Crystal, Space group, experimental value, Method, Mean atomic volume [Å^3/atom]
zircon-type yttrium orthovanadate, -, volume = 13.28 Å³/atom (diffraction), r²SCAN+U, 13.3
Hf₂N₂Te, P4₂/mmc, -, HSEsol, 18.7
Ga₇Ir₃Ta₂₀, Pm, -, DFT-r2SCAN, 16.6
ThBa₂Te₄, I4̄2d, -, r²SCAN+rVV10, 35.5
Rb3TlCu2Nb2O2Te6, P-1, -, DFT-r2SCAN, 33.5
TiSi2O6, C2, -, DFT-r2SCAN, 14.3
Sc3BC3, P4/mmm, -, r²SCAN+rVV10, 12.2
Al₂Cd₁₅Mg₂Si₆O₃₂, P1̄, -, DFT-r2SCAN, 12.9
NiRb₂As₂, Cmcm, -, DFT-r2SCAN, 29.0
Mg2Be3(PO4)3(OH), Ccc2, -, DFT-r2SCAN, 11.8
Y₂La₂CsTe₅, P6₃/mmc, -, r²SCAN+rVV10, 34.6
Sc14ThN15, I4/m, -, DFT-r2SCAN, 11.9
Cu₂BiO₄, I4₁/a, -, DFT-PBEsol, 11.5
AlZn₅Ti₂, I4/mmm, -, DFT-r2SCAN, 14.7
Sr2[B(OH)4](PO4), I-4, -, DFT-r2SCAN, 10.3
Ca₃C₃Se, P6̄m2, -, B3LYP, 19.5
PbLi₂TeO₆, Pnn2, -, r²SCAN+rVV10, 11.4
Hf₃CsSb₂, P3̄m1, -, r²SCAN+rVV10, 33.2
TiZnSr₂Ba₂Sb₂O₁₂, R3̄, -, r²SCAN+rVV10, 12.9
Sn₂W₃Sc₆C₆, P3̄1m, -, DFT-r2SCAN, 15.3
SnCa₂S₄, Pbam, -, r²SCAN+rVV10, 22.6
AlZr₃O, Cmcm, -, DFT-r2SCAN, 17.2
Mn2TaWN4, Pmmn, -, DFT-r2SCAN, 10.2
Bi₃SrRaK₃S₈, R3̄m, -, r²SCAN+rVV10, 28.0
Ni₂BaK₂TeO₉, P6₃/mmc, -, r²SCAN+U, 14.2
Ru₂NbY, Fm3̄m, -, DFT-r2SCAN, 17.3
V₅S₉, Pnma, -, DFT-r2SCAN, 18.5
c-hafnium(IV) nitride, -, volume = 10.75 Å³/atom (diffraction), DFT-r2SCAN, 10.8
Ni9Sn4Te8, P63/mmc, -, DFT (LDA), 18.7
La2CuScO6, P21/c, -, DFT-r2SCAN, 12.5
Pd₃Mn, P6₃/mmc, Pd3Mn (I4/mmm): volume = 14.83 Å³/atom (diffraction), DFT-r2SCAN, 15.0
TiCuBi, P4/nmm, -, DFT-r2SCAN, 19.3